Computed values

VSn2S6 (R-3), sheet, 1 layer | BEEF-vdW (remark: doubtful) | work function: 6.52 eV
W₃SnS₄Se₄ (Pm, monoclinic), neutral Se vacancy (V_Se) (site 1 of 4), supercell size: 24 atoms | HSE | density of states within about 0.4 eV of the Fermi level: 0.118 states/eV per atom
MnAu2Ga (Fm-3m), Cd substituting for Ga, 1 in 8 | BEEF-vdW | density of states within about 0.4 eV of the Fermi level: 0.432 states/eV per atom | spin polarisation near the Fermi level: -24.32 % | net spin moment of the cell: 33.74 μB | largest spin moment on one atom: 4.032 μB
Ba2Ir3O8 (C2/m), (110) surface, 16.7 Å film | GGA-PBEsol | work function: 3.54 eV
magnesium zinc selenide MgZnSe₂ (Cm, monoclinic), neutral O interstitial defect (Oᵢ), 24-atom host supercell, chemical potentials taken from the elemental phases | MACE-MPA-0+D3(BJ) (machine-learned potential) | defect formation energy: -1.29 eV
A-type yttria, As-for-O substitution (As_O) (4-fold site), 11.1% As doping | WC | calculated widest gap near the Fermi level: 2.232 eV | calculated gap between filled and empty levels: 0.000 eV; vs experiment: undoped Y2O3 (cubic bixbyite, Ia-3): optical gap 5.71 eV (powder, diffuse reflectance)
rubidium strontium cadmium arsenide Rb₂SrCdAs₂ (P4̄m2, tetragonal), neutral Cd antisite on the Sr site (Cd_Sr), 24-atom host supercell, chemical potentials taken from the elemental phases | PET-OMat-S (machine-learned potential) | defect formation energy: 1.50 eV
perovskite NaOsO₃ | MACE-MPA-0 (machine-learned potential) (remark: without LO-TO splitting) | top optical phonon: 692 cm-1
intermetallic La₃YGa₄ (P4/mmm, tetragonal), neutral La antisite on the Y site (La_Y), supercell size: 32 atoms | HSE | density of states within about 0.4 eV of the Fermi level: 0.394 states/eV per atom
intermetallic In₂Al(010) (Fddd, orthorhombic), 4.8 Å thin film | r²SCAN | density of states within about 0.2 eV of the Fermi level: 0.557 states/eV per atom
barium rhodium antimonide BaRh₂Sb (R3̄m, rhombohedral), (101̄0) surface plane, 3.9 Å thin film | r²SCAN+rVV10 | surface energy: 1.26 J/m2
TaMoN (P4/nmm), Sb substituting for Mo, 1 in 8 | r²SCAN | lattice constant a: 3.063 Å | lattice constant c: 8.021 Å | mean distance from the doped site to its nearest neighbour: 2.615 Å | change in volume per atom: 1.706 %
In₈P₄As₃Sb (P3m1, trigonal), Se-for-As substitution (Se_As) (site 3 of 3), 1/9 substitution | mBEEF (remark: doubtful: it includes the strain energy of another functional's geometry) | substitution energy: 0.36 eV
Pd2AuSi4 (R-3m), (10-11) surface, 10.0 Å film | r²SCAN+SOC | density of states within about 0.2 eV of the Fermi level: 0.306 states/eV per atom
indium gallium antimonide InGa₆Sb₇ (P1, triclinic), neutral In antisite on the Sb site (In_Sb) (site 7 of 7), 28-atom host supercell, chemical potentials taken from the elemental phases | HSE (remark: doubtful: it includes the strain energy of another functional's geometry) | defect formation energy: 1.85 eV
vanadium indium oxide VInO₃ (R3c, rhombohedral) | WC | net moment: 0.40 μB/atom
intermetallic Ba₂Pt₂Al(101̄0) (R3̄m, rhombohedral), 7.5 Å thin film | DFT-LDA | density of states within about 0.2 eV of the Fermi level: 0.632 states/eV per atom
RhPt2Sn4 (R-3m), (10-11) surface, 7.2 Å film | GGA-PBEsol | density of states within about 0.2 eV of the Fermi level: 0.483 states/eV per atom
Be₄Si₃CN₈ (C2, monoclinic) | PET-OMAD-S+D3(BJ) (machine-learned potential) | transverse speed of sound in a polycrystal: 7.544 km/s | elastic Debye temperature: 1257 K
intermetallic IrAl₂ (P6̄2m, hexagonal) | TM (remark: doubtful: it includes the strain energy of another functional's geometry) | energy of formation: -0.72 eV/atom
Sr2RuGaN (P4/mmm), neutral N vacancy, 30-atom cell, from the pure elements | MACE-MPA-0 (machine-learned potential) | defect formation energy: 2.76 eV
indium gallium aluminum phosphide InGa₂Al₃P₆ (P4̄m2, tetragonal), neutral Ga antisite on the Al site (Ga_Al) (site 1 of 2), supercell size: 24 atoms | r²SCAN+D3(BJ)-ATM | calculated widest gap near the Fermi level: 1.871 eV | calculated gap between filled and empty levels: 1.871 eV
SrCa8Bi6 (R-3) | GGA-PBEsol | energy of formation: -0.88 eV/atom
titanium telluride Ti₅Te₄ (I4/m, tetragonal), Zr-for-Ti substitution (Zr_Ti) (7-fold site), 1/15 substitution | r²SCAN | density of states within about 0.4 eV of the Fermi level: 0.843 states/eV per atom